Computed values

| Compound | Symmetry | Case | measured | Functional | Remark | Result |
|---|---|---|---|---|---|---|
| SnPd₂Cu | Fm3̄m | - | - | DFT-PBEsol | without LO-TO splitting | highest Γ-point phonon frequency 183 1/cm |
| CdI2-type SiS2 | P-3m1 | +1% uniaxial strain along [11-20] | unstrained SiS2 (I-42d): volume 21.34 Å³/atom (diffraction) | PBEsol+D3(BJ) | - | atomic volume 17 Å^3/atom |
| Lu₂RhNi | P4/mmm | - | - | MS-PBEl | - | mean Fermi velocity ⟨vF⟩ 5.635 10⁵ m/s |
| Sr₃FeO | Pm3̄m | - | - | N12 | - | net magnetic moment μ 0.4 μ_B/atom |
| Au₅Cu₄ | I4/mmm | - | - | DFT-HSE06 | doubtful: it relaxed to a cell whose proportions differ from the given one's by over 8% | density of states within about 0.2 eV of the Fermi energy 0.220 states/eV per atom |
| CsRbHOBr | P1 | on the lattice of CsRbHOCl | - | DFT-r2SCAN | - | lowest q = 0 optical phonon frequency ν_opt (minus sign if imaginary) 18.74 1/cm; average ε∞ 2.533; long-wavelength refractive index n∞ averaged over polarisation directions 1.591 |
| TiSiCSn | R3m | - | - | DFT-r2SCAN | without LO-TO splitting | highest Γ-point phonon frequency 864 1/cm |
| AuAsO₄ | I4̄ | - | - | DFT-HSE06 | - | calculated lowest direct bandgap 3.910 eV |
| BiSb₃P₄S₄ | P1 | - | - | r²SCAN+D3(BJ) | - | atomic volume 26 Å^3/atom |
| Y3Sc2InN6 | C2/m | - | - | r²SCAN0 | - | calculated lowest direct bandgap 2.659 eV |
| NbRuIr | P6₃/mmc | - | - | MS-PBEl | - | calculated energy band gap 0.0 eV |
| ordered Sr₂AsBr₀.₅I₀.₅ | R3̄m | - | - | HISS | - | calculated energy band gap 2.4 eV |